According to r2SCAN, of the electrons alone, at long wavelengths, CsNbMoO₆ [P4₁, No. 76] has a refractive index n of 2.148 and an optical birefringence of 0.125.

At the r2SCAN+rVV10 level, Ba₂BiNbO₆ [R3̄, No. 148] shows a net magnetization of 0.00 μB/atom.

According to r2SCAN+rVV10, In₂(CH₃)₄(B₁₂H₁₂) [P1̄, No. 2] has a net magnetization of 0.00 μB/atom.

According to r2SCAN+rVV10, for the best-conducting or the mean polarisation, HgTi₂Si₂N₅ [R3̄m, No. 166] has an energy of the lowest-lying plasmon mode for the most conducting or the mean polarization of 14.67 eV.

According to r2SCAN, NaZn₄P₃ [R3̄m, No. 166] has an ion-clamped dielectric constant of 9.82, a lowest optical phonon frequency at Γ of 47 1/cm and a highest phonon frequency at Γ with the non-analytical term correction of 363 1/cm.

According to r2SCAN, Na3Li9As4 [Pm-3m] has a net magnetization of 0.00 μB/atom.

At the derived from harmonic phonons (r2SCAN+U, with PBEsol+U's Born charges) level, TlMnF₄·H₂O [C2/c, No. 15] shows a harmonic volumetric heat capacity at 298 K (r2SCAN+U) of 2.39 MJ/(m³·K).

According to r2SCAN+rVV10, α-germanium selenide has a net magnetization of 0.00 μB/atom.

At the r2SCAN level, barium iodate [R3, No. 146] shows an ion-clamped dielectric constant of 3.31, a lowest optical phonon frequency at Γ of 55 1/cm, a highest phonon frequency at Γ with the non-analytical term correction of 820 1/cm and a mean wavenumber of the polar vibrational modes of 76 1/cm.

At the r2SCAN level, Sc₂Ti₃C₅ [R3̄m, No. 166] shows a net magnetization of 0.00 μB/atom.

At the r2SCAN, from the optical spectrum level, ordered PdIn₀.₈Ga₀.₂ [P4/mmm, No. 123] (wavelength: 800, thickness: 10) shows a plasma frequency ω_p of the free electrons of 7.24 eV.

According to r2SCAN+rVV10, potassium hexafluoroarsenate [P3m1, No. 156] has a volume per atom of 15.3 Å3/atom. Measurements on KAsF6 (R-3) find a volume of 14.17 Å³/atom (291 K, diffraction).

At the G0W0 from r2SCAN level, hexagonal lanthana [P3̄m1, No. 164] shows a minimum direct gap minus fundamental gap from G0W0 on top of r2SCAN of 0.15 eV.

According to r2SCAN+D4, Hg₂SO₃F₂ [Pm, No. 6] has a crystallographic density D_x of 5.99 g/cc and a signed distance to the hull of all other phases (positive above) of 24 meV atom⁻¹.

At the the Bethe-Salpeter equation (on r2SCAN's bands) level, NH₄SbS₂ [C2/c, No. 15] shows a lowest singlet exciton binding energy from the Bethe–Salpeter equation of 0.370 eV, an E(first non-dark singlet) − E(S_1) of 150 meV and a singlet–triplet energy gap ΔE_ST of 158.3 meV.

At the PBEsol, for the best-conducting or the mean polarisation level, Li₂PtSb [F4̄3m, No. 216] (wavelength: 800, thickness: 10) shows an energy of the lowest-lying plasmon mode for the most conducting or the mean polarization of 1.98 eV.

According to r2SCAN+D4, AlTeBr₇ [P2₁3, No. 198] has a net magnetization of 0.00 μB/atom.

According to r2SCAN+rVV10, silver tetrafluoroaurate [I4/mcm, No. 140] has a net magnetization of 0.00 μB/atom.

At the LDA level, RbAuZn₂ [R3̄m, No. 166] shows a volume per atom of 25.3 Å3/atom.

According to r2SCAN+rVV10 with independent particles and HSE06's gap, where absorption reaches 1 per μm, SnWO4 [P21/c] (remark: by direct transitions alone, 0.06 eV above the indirect gap) has a photon energy at which the absorption coefficient reaches 1 μm⁻¹ of 3.27 eV.

According to r2SCAN, Cs₃LiO [P6₃/mcm, No. 193] has a net magnetization of 0.00 μB/atom.

According to r2SCAN, LiNbS2 [R3m] (remark: without LO-TO splitting) has a highest optical phonon frequency at Γ of 444 1/cm.

At the r2SCAN, harmonic level, MgIrGe [Pnma, No. 62] (element: Ge) shows a r2SCAN-calculated lowest optical vibrational frequency at Γ (minus sign for imaginary modes) of 68 1/cm, a highest zone-centre mode frequency from r²SCAN, neglecting LO–TO splitting of 293 1/cm, a r2SCAN frequency of the softest cell-doubling mode (imaginary shown as negative) of 39 1/cm, a largest imaginary phonon frequency (r2SCAN, given as negative, 0 if none) of 0 1/cm, a highest phonon frequency calculated with r2SCAN of 312 1/cm and an avg. phonon freq. (DFT, r2SCAN) of 177 1/cm.

According to r2SCAN, MoO₃·H₂O [P2₁, No. 4] has a r2SCAN-calculated ε_inf of 4.42.